ZrSi5N8 [I-4, no. 82], on the lattice of GeSi5N8 / HSE06@PBE / theoretical band gap: 4.95 eV
Sr2ZrTiO6 [I4/m, no. 87], -0.5% uniaxial strain along [001] / DFT-PBEsol / theoretical band gap: 2.70 eV
BaHF [F-43m, no. 216] / DFT-HSE06 / theoretical band gap: 4.97 eV
BiGe2SbTe5 [P3m1, no. 156] / PBE+rVV10L / theoretical band gap: 0.45 eV
InGa4AlP6 [R3], +2% biaxial strain in the (0001) plane / GW (G₀W₀@PBEsol) / theoretical band gap: 1.69 eV
In3AlN3As [R3m, no. 160] / DFT-PBE / theoretical band gap: 0.00 eV
CrW2CN2 [Amm2, no. 38], +0.5% uniaxial strain along [100] / DFT-PBEsol / theoretical band gap: 0.00 eV
GeC [P-6m2, no. 187] / DFT-PBE / theoretical band gap: 0.00 eV
tetragonal CaTiO3 perovskite, on the lattice of SrTiO3 / DFT-HSE06 / theoretical band gap: 3.65 eV [expt.: unstrained CaTiO3 (Pnma): band gap = 3.51 eV (powder, 295 K, UV-vis)]
WGeO4 [I-4m2, no. 119] / DFT-PBEsol / theoretical band gap: 0.00 eV
Sr2HfRuO6 [I4/m, no. 87] / vdW-DF / theoretical band gap: 0.00 eV
NbVO4 [Cmmm, no. 65], +2.25% biaxial strain in the (001) plane / optB86b-vdW (remark: not the ground state) / theoretical band gap: 0.00 eV